DFT results

According to HSEsol, an atomically thin sheet of SnPtSe$_{4}$ (C2/m) (2-layer) has a calculated band gap of 1.23 eV.
At the LAK level, an atomically thin sheet of GeSb$_{2}$Se$_{2}$Te$_{2}$ (R3m) (2-layer) (remark: doubtful: the gap is so narrow that the bands may be crossed or inverted) shows a calculated band gap of 0.14 eV.
According to PBEsol, the (110) face of B19 Mg$_{0.5}$Cd$_{0.5}$ (4.1-Å-thick slab) has a calculated band gap of 0.00 eV.
At the PBE level, the (111) face of L12 NbCo$_{3}$ (Pm$\bar{3}$m) (8.3-Å-thick slab) shows a calculated band gap of 0.00 eV.
According to HSE06@PBE, the (100) face of theta-Al$_{2}$O$_{3}$ (C2/m) (11.6-Å-thick slab) has a calculated band gap of 6.28 eV. Experimentally, bulk Al2O3 (θ, C2/m) has a band gap of 7.4 eV.
According to HSE06, the (001) surface of anatase HfO2 (I41/amd) (5.3 Å film) has a calculated band gap of 5.11 eV. In experiments on bulk HfO2 (phase not stated), the band gap is 5.6 eV.
At the HSE06@PBE level, the (010) surface of orthorhombic ZnSiN2 (Pna21) (15.6 Å film) shows a calculated band gap of 4.11 eV.
According to PBEsol, the (11$\bar{2}$0) face of GaAlO$_{3}$ (R3c) (9.8-Å-thick slab) has a calculated band gap of 2.28 eV. In experiments on GaAlO3 (alloy, R-3c), the band gap is 6.45 eV (film, XPS energy-loss onset).